1. monoclinic Rb₂Zn₃Se₄O₁₂ in P2₁/c, no. 14: DFT-PBEsol calculated smallest direct band-gap energy Eg,dir 4.10 eV
2. CaGeO₃ perovskite in Pnma, no. 62: PBE+D3 bulk modulus B0 175 GPa; vs measured: bulk modulus = 198 GPa (orthorhombic GdFeO3-type perovskite, ceramic, ultrasonic measurement)
3. LaFe4Sb12 in Im-3: DFT-PBE bulk modulus B0 87 GPa; vs measured: bulk modulus = 89 GPa (skutterudite, 298 K, 99% dense)
4. K2Au2SnS4 in P-1: B3LYP calculated band gap Eg 3.32 eV; vs measured: band gap = 2.75 eV (triclinic)
5. herzenbergite (SnS): PBE+D3 E_form -0.53 eV/atom; vs measured: formation enthalpy = -24 kcal/mol (herzenbergite)
6. InHf₂C MAX phase: BLYP speed of sound for longitudinal waves 4.55 km/s, vT 2.73 km/s, Debye temperature 340 K; vs measured: Debye temperature = 330 K (211 MAX phase, calorimetric)
7. sphalerite ZnSe, crystal structure from r2SCAN with D4 dispersion: DFT-r2SCAN high-frequency dielectric constant 6.39; vs measured: electronic permittivity = 5.9
8. YTe3 in Cmcm: RPBE (remark: it relaxed far from the starting structure) cell volume per atom 36.5 Å3/atom
9. monazite-type SrSeO₄: revPBE+D3 cell volume per atom 14.9 Å3/atom; vs measured: volume = 14.52 Å³/atom (diffraction)
10. monoclinic CdNa₂Ge₂Se₆ in Cc, no. 9: PBE0 lattice parameter a 7.757 angstrom, b 13.294 angstrom, c-axis lattice parameter 12.243 angstrom, unit cell parameter beta 98.79 deg
11. orthorhombic MgCs₂Ge₃Se₈ in P2₁2₁2₁, no. 19, geometry: r2SCAN-rVV10: LAK calculated smallest direct band-gap energy Eg,dir 2.15 eV; vs measured: band gap = 2.04 eV (orthorhombic)
12. scheelite-type WBaO₄: vdW-DF2 calculated smallest direct band-gap energy Eg,dir 4.52 eV
13. orthorhombic VNa₃B₆O₁₃ in P2₁2₁2₁, no. 19: revTPSS lattice parameter a 7.747 angstrom, b 10.256 angstrom, c-axis lattice parameter 12.733 angstrom; vs measured: a = 7.736, b = 10.188, c = 12.57 Å (273 K, diffraction, on the paper's own axes)
14. NaCl-type NdN: AM05 lattice parameter a 5.109 angstrom; vs measured: a = 5.151 Å (NaCl type)
15. orthorhombic MoO₃: HSE06+D3 (remark: D3 may have made this false) calculated band gap Eg 3.43 eV; vs measured: band gap = 3.0 eV (orthorhombic layered)
16. hexagonal Al₁₁NaO₁₇ in P6₃/mmc, no. 194: DFT-HSE06 elastic tensor component C33 276 GPa, elastic tensor component C44 41.7 GPa, elastic tensor component C66 105 GPa; vs measured: C33 = 245 GPa (beta alumina, single crystal, inelastic neutron scattering), C44 = 50 GPa (beta alumina, single crystal, inelastic neutron scattering), C66 = 108 GPa (beta alumina, single crystal, optical interferometry)